| Crystal | Space group | System | Theory | Remark | Result | expt. |
|---|---|---|---|---|---|---|
| IrMnCrSi | - | slab cut parallel to the (110) plane, about 8 Å thick, with Nb for the outermost Cr | DFT-PBEsol | doubtful | workfunction 4.54 eV | - |
| Au2WTa5 | P-4m2 | - | DFT-HSE06 | doubtful: it includes the strain energy of another functional's geometry | ΔE_f 0.04 eV per atom | - |
| Al2NbSr3O9 | P-3m1 | neutral vacant Sr site (site 2 of 2), 45-atom cell | r²SCAN+SOC | - | DOS within ~0.4 eV of E_F 0.441 states/eV per atom | - |
| Ca2Pd2Cu | Immm | - | DFT-PBEsol | - | Debye temperature (elastic) 279.1 K | - |
| MnFe9CoPt | P4mm | Al substituting for Fe (site 2 of 6), 1 in 18 | r²SCAN+rVV10 | doubtful | net spin magnetisation per cell 58.53 μB | - |
| Ga3CrTi4 | I4/mmm | (100) facet, 10.7 Å film | SOGGA | - | theoretical VBM–CBM gap 0.00 eV | - |
| CuAgAuY3Mg3 | P3 | neutral Ag antisite on the Mg site, 27-atom cell, from the pure elements | DFT-r2SCAN | - | defect formation enthalpy ΔH_f 0.02 eV | - |
| Zn3CdMgTe5 | Imm2 | Br at the Te position (site 4 of 5), 10% Br | rev-vdW-DF2 | - | theoretical widest gap in the density of states around E_F 0.938 eV; theoretical HOMO-LUMO energy gap ΔE_HL 0.000 eV | - |
| PdMnO4 | C2/m | two-dimensional structure, 1 layer | HISS | not the ground state | largest local spin magnetic moment μ_spin 2.863 μB | - |
| Zn6CuPtBa2 | R-3m | (11-20) facet, 9.9 Å film | DFT (LDA) | - | workfunction 2.85 eV | - |
| PdSrF6 | R-3m | - | SevenNet-l3i5 (machine-learned potential) | - | softest optical mode frequency at q = 0 (negative if unstable) -47.12 cm⁻¹ | - |
| LaRhSb2 | C2/m | neutral La vacancy, 32-atom cell, from the pure elements | DFT-r2SCAN | - | defect formation enthalpy ΔH_f 3.82 eV | - |
| Ta2MoCo9 | P-3m1 | neutral Co vacancy (next to 8 Co, 1 Mo and 3 Ta), 36-atom cell, from the pure elements | TM | doubtful: it includes the strain energy of another functional's geometry | defect formation enthalpy ΔH_f 2.36 eV | - |
| CoRhRu | P3m1 | neutral Ru antisite on the Co site, 27-atom cell | PBEsol+DMFT | - | long-time d-shell moment in the paramagnet (maximum over sites) 0.577 μB; maximum instantaneous local moment of a d shell 1.607 μB | - |
| BaIr2BAs | I4mm | (100) surface, 9.9 Å film | DFT-HSE06 | - | theoretical VBM–CBM gap 0.00 eV | - |
| Cu2Ti | P6/mmm | - | DFT-r2SCAN | - | V/N 13.0 Å3/atom | - |
| Ni3PtSi5 | P3m1 | Ga at the Si position (site 5 of 5), 1 in 20 | MGGAC | - | DOS within ~0.4 eV of E_F 0.279 states/eV per atom | - |
| Ga7Te10 | R32 | - | SevenNet-0 (machine-learned potential) | - | ΔE_f -0.36 eV per atom | formation enthalpy = -958 kJ/mol (relying on a tabulated enthalpy of Ga₂Te₃, at 298 K, by the electromotive force method) |
| ZrCoSi | Cmcm | - | DFT-PBEsol | doubtful: it relaxed to a cell whose proportions differ from the given one's by over 8% | DOS within ~0.4 eV of E_F 0.606 states/eV per atom | - |
| Ba3Zn2Ge4 | C2/m | (001) surface, 8.9 Å film | DFT-HSE06 | - | theoretical VBM–CBM gap 0.00 eV | - |
| Ni3Ca2O8 | C2/m | (110) facet, 5.0 Å film | DFT (LDA) | - | electron affinity χ 5.13 eV | - |
| FeVTi2 | P4/mmm | - | DFT-r2SCAN | - | softest optical mode frequency at q = 0 (negative if unstable) 174.3 cm⁻¹ | - |
| Al4CoTi | Amm2 | neutral interstitial C atom, 36-atom cell | vdW-DF2 | - | DOS within ~0.4 eV of E_F 0.542 states/eV per atom | - |
| Rh8V | - | slab cut parallel to the (100) plane, about 8 Å thick ({110} on the underlying cubic axes), with Ni for the outermost Rh | DFT-r2SCAN | doubtful | magnetic moment per atom 0.45 μ_B/atom | - |